With HSE06, we obtain for CuGaCl4 (space group Cmmm) a calculated smallest direct gap of 1.567 eV.
Calculations on In2Ga2AlSb5 (space group R3m) (+0.75% biaxial strain in the (0001) plane) with MACE-MPA-0+D3(BJ) (machine-learned potential) (remark: without LO-TO splitting) yield a highest zone-center phonon frequency of 290 cm-1.
Calculations on zinc-blende HgSe (space group F-43m) (+4.5% biaxial strain in the (001) plane) with r²SCAN yield a lowest optical phonon at the zone centre (negative if imaginary) of 99.17 cm⁻¹.
Calculations on InGaS<sub>3</sub> (space group R3c) (ε<sub>biax</sub> = -0.8% in the (0001) plane) with PBE yield a strain normal to the (0001) plane of 0.583 %.
With SevenNet-0 (machine-learned potential), we obtain for PdNiGe2 (space group Pmn21) (+1.2% biaxial strain in the (001) plane) an energy relative to the unstrained cell of 1.195 meV/atom and a mean in-plane stress, positive in tension of 1.052 GPa.
Calculations on ordered In<sub>0.625</sub>Ga<sub>0.375</sub> (space group C2/m) with LDA yield a calculated band gap of 0.00 eV.
With PBE, we obtain for MgCd2SSe2 (space group P-3m1) an elastic constant C13 of 42.45 GPa, an elastic constant C33 of 108.5 GPa, an elastic constant C44 of 32.18 GPa, a Poisson's ratio (Hill average) of 0.280, a longitudinal speed of sound in a polycrystal of 4.421 km/s and a transverse speed of sound in a polycrystal of 2.444 km/s.
With HSE06, we obtain for HfGeSi2N4O2 (space group P1) a calculated smallest direct gap of 4.951 eV.
Calculations on t-hafnia (ε<sub>biax</sub> = +3% in the (001) plane) with rev-vdW-DF2 yield a calculated band gap of 4.09 eV. Experimentally, unstrained HfO2 (monoclinic, P21/c) has a band gap of 6.0 eV (approximate).
With PBE, we obtain for YSc3InN5 (space group Imm2) a volume of 12.5 Å³/atom.
Calculations on indium arsenide (InAs) (space group P6<sub>3</sub>mc) (keeping the InSb lattice) with PBE yield a mean distance to the nearest neighbour of 2.856 Å and a mean distance from the As site to its 4 nearest neighbours of 2.862 Å.
Calculations on NbReS<sub>4</sub> (space group P-6m2) with vdW-DF (remark: doubtful: it includes the strain energy of another functional's geometry) yield a formation energy of -0.78 eV/atom.
With SevenNet-l3i5 (machine-learned potential), we obtain for HfTiNbN<sub>3</sub> (space group P3m1) a lowest optical phonon at the zone centre (negative if imaginary) of 102.3 cm⁻¹.
With vdW-DF, we obtain for TaMo3S8 (space group Imm2) (+1% uniaxial strain along [001], other dimensions held) (remark: doubtful) a density of states within about 0.4 eV of the Fermi level of 0.239 states/eV per atom.
With r²SCAN, we obtain for YAgOSe (space group R3m) a calculated smallest direct gap of 0.839 eV.
With r²SCAN, we obtain for Sn (space group Pm-3m) a volume of 28.6 Å³/atom. In experiments on Sn (I41/amd), the volume is 27.06 Å³/atom (298 K, diffraction).
Calculations on HgB<sub>2</sub>CGe (space group Pmn2<sub>1</sub>) with PBEsol yield a lattice constant a of 2.833 Å, a lattice constant b of 11.27 Å, a lattice constant c of 4.546 Å, a density of 7.024 g/cm³ and a mean distance to the nearest neighbour of 1.937 Å.
With PBEsol, we obtain for TiNiSi2 (space group P4/mmm) a volume of 12.4 Å³/atom.
With CHGNet 0.3.0 (machine-learned potential), we obtain for Rb<sub>2</sub>GeSe<sub>3</sub> (space group C2/m) (ε_[001] = -1.6%, uniaxial) a volume of 36.6 Å³/atom. Experimentally, unstrained Rb2GeSe3 (C2/m) has a volume of 33.99 Å³/atom (diffraction).
Calculations on a nanosheet of ordered WSe<sub>1.5</sub>S<sub>0.5</sub> with HSE06 yield a calculated band gap of 2.25 eV.
Calculations on Li<sub>3</sub>Cr<sub>2</sub>Zn<sub>3</sub> (space group P4mm) (ε<sub>biax</sub> = +1% in the (001) plane) with PBE yield a strain normal to the (001) plane of -1.472 %.
With PBE, we obtain for a nanosheet of ordered BiPSe<sub>0.5</sub>S<sub>1.5</sub>Te (remark: doubtful) an electron affinity of 5.03 eV.
With PET-OMat-S (machine-learned potential), we obtain for Sr<sub>2</sub>TiFeO<sub>6</sub> (space group P4/mmm) a shear modulus (Hill average) of 94.00 GPa, a Young's modulus (Hill average) of 230.2 GPa, an elastic constant C11 of 270.1 GPa, an elastic constant C12 of 83.57 GPa, an elastic constant C13 of 79.50 GPa and an elastic constant C33 of 232.9 GPa.
With r²SCAN, we obtain for SnGeBi<sub>2</sub>Te<sub>5</sub> (space group R3m) (shear strain of +3% between the [1-100] and [0001] directions) (remark: doubtful: the k-points may have missed a band edge, or a crossing of bands) a calculated band gap of 0.35 eV.
Calculations on TaAl2 (space group P6222) with RPBE yield a density of states within about 0.2 eV of the Fermi level of 0.691 states/eV per atom.
Calculations on ordered Hf<sub>0.25</sub>Zr<sub>0.75</sub>O<sub>2</sub> (space group P-4m2) (ε<sub>biax</sub> = +0.75% in the (001) plane) with PBEsol yield a volume of 11.2 Å³/atom.
With PBE, we obtain for Al1 Cr2 Nb1 Se6 (space group #146) (-0.75% biaxial strain in the (0001) plane) a calculated band gap of 0.00 eV.
Calculations on GeTiO<sub>3</sub> (space group P4mm) with GW (G0W0 from PBEsol) yield a calculated smallest direct gap of 4.257 eV.
With MACE-MPA-0 (machine-learned potential), we obtain for Sc<sub>2</sub>GaN<sub>3</sub> (space group P-6m2) a bulk modulus of 146 GPa.
Calculations on niobium phosphide (NbP) (space group P6<sub>3</sub>/mmc) (optimized from the NiAs prototype) with PBE (remark: doubtful) yield a mean Fermi velocity of 3.026 10⁵ m/s.
With PBE, we obtain for KNi<sub>4</sub>Sn<sub>2</sub> (space group I4/mcm) a lattice constant a of 7.992 Å and a lattice constant c of 7.670 Å.
Calculations on tin tetrabromide (SnBr<sub>4</sub>) (space group P2<sub>1</sub>/c) with PET-OMAD-S+D3(BJ) (machine-learned potential) yield a volume of 32.4 Å³/atom. In the lab, SnBr4 (P21/c) shows a volume of 38.96 Å³/atom (diffraction).